At the r2SCAN+D3 level, BaN2 in No. 15 shows an enthalpy of formation of -0.72 eV/atom. Experiment gives it a formation enthalpy of -41 kcal/mol, or -0.593 eV/atom (298 K).
At the r²SCAN level, ZnLiF3 in No. 161 shows an enthalpy of formation of -2.82 eV/atom.
At the optB86b-vdW level, AlYTe3 in No. 160 shows an enthalpy of formation of -0.90 eV/atom.
According to r2SCAN+rVV10, TeO2 in No. 33 has an enthalpy of formation of -1.03 eV/atom. In experiments on TeO2 (P41212), the formation enthalpy is -322.7 kJ/mol.
At the r2SCAN+rVV10 level, Hf2InSbTe2 in No. 115 shows an enthalpy of formation of -0.65 eV/atom.
At the r²SCAN level, Ti4Li2N5 in No. 12 shows an enthalpy of formation of -1.51 eV/atom.
According to r²SCAN, Tl4Cd5Cs in No. 164 has an enthalpy of formation of -0.03 eV/atom.
According to r²SCAN, Ga2AgLiS4 in No. 82 has an enthalpy of formation of -0.92 eV/atom.
At the r2SCAN+rVV10 level, CsPt2Se3 in R-3m shows an enthalpy of formation of -0.76 eV/atom.
At the r2SCAN+D4 level, As4O7 in No. 166 shows an enthalpy of formation of -1.25 eV/atom.
According to HSE, RhLuO3 perovskite has an enthalpy of formation of -2.32 eV/atom. In experiments on RhLuO3 (Pnma), the formation enthalpy is -1180 kJ/mol (at 298 K, by a solid-electrolyte electrochemical cell).
According to r²SCAN, ZrSiSb in Pnma has an enthalpy of formation of -0.59 eV/atom.